DFT results

According to r2SCAN+rVV10, ScPtZn (space group Cmcm) has a volume of 16.9 Å³/atom.
At the r2SCAN meta-GGA level, Ni1 Sc1 Sn1 (space group Pnma) shows a G of 44 GPa and a Young's modulus E of 115 GPa.
At the r2SCAN meta-GGA level, S1 Y2 (space group P4/nmm) shows a crystal density of 4.49 g cm⁻³, an energy above the convex hull of competing phases of 11 meV atom⁻¹, an E_coh per atom of 5.24 eV per atom and a DOS(EF) of 0.34 per eV per atom.
According to r2SCAN meta-GGA, Bi3 O6 Sc1 (space group R-3) has a G of 28 GPa and a Young's modulus E of 73 GPa.
At the r2SCAN+rVV10 level, Bi1 Ca1 Rb1 (space group P4/nmm) shows a net magnetic moment μ of 0.00 Bohr magnetons per atom.
According to the study of a defect (r2SCAN, against HSE06's band edges), the scandium self-interstitial in O3 Sc1 Y1 (space group Ibca) has a formation energy of the defect with the Fermi level at mid-gap, under growth conditions that favour it of -1.04 eV and an interstitial formation energy at mid-gap (elemental reference) of -1.04 eV.
At the r2SCAN+U+rVV10 level, Fe1 O3 Ti1 (space group P-1) shows a compression modulus of 190 GPa. Experiment gives Fe1 O3 Ti1 (ilmenite, R-3) a bulk modulus of 170 GPa (298 K).
According to r2SCAN meta-GGA, the (103) face of Nb2 O7 Sr3 (space group I4/mmm) has an E_vac − EF of 2.78 eV.
At the r2SCAN+rVV10 level, Eu1 Sb2 Zn2 (space group P-3m1) (remark: the magnetic order is undecided) shows a net magnetic moment μ of 1.40 Bohr magnetons per atom. As measured, it has a saturation moment per atom of 1.318 μB (trigonal, single crystal, in a saturating field, 1.72 K, SQUID magnetisation).
At the r2SCAN meta-GGA level, Ca3ZnMnO6 (space group R-3c) shows a compression modulus of 137 GPa.
At the r2SCAN meta-GGA level, a neutral nitrogen-site vacancy in Al1 N2 Ti1 (space group R-3m) (N-rich) shows an E_f of 3.96 eV.
According to HSE06 hybrid DFT, LiUNbO6 (space group P21/c) has a calculated direct band gap of 3.87 eV.
According to RPA, on RPBE's structures, the (131) face of Ag3 Li1 Pd2 (space group Cmmm) has a RPA adsorption energy of OH of -0.20 eV, an E_ads(O) from the RPA of 1.26 eV and an atomic oxygen adsorption energy minus OH adsorption energy within the random-phase approximation (RPA) of 1.47 eV.
According to r2SCAN+rVV10, scheelite-type ThGeO4 has a ΔHf of -3.08 eV per atom.
According to r2SCAN meta-GGA, the (10-1) face of Br3 Cs2 Hg1 I1 (space group P21/m) has a surface energy γ of 0.07 J/m^2.
According to r2SCAN meta-GGA, the (11-20) face of Ag5 Sr1 (space group P6/mmm) has an E_vac − EF of 3.73 eV.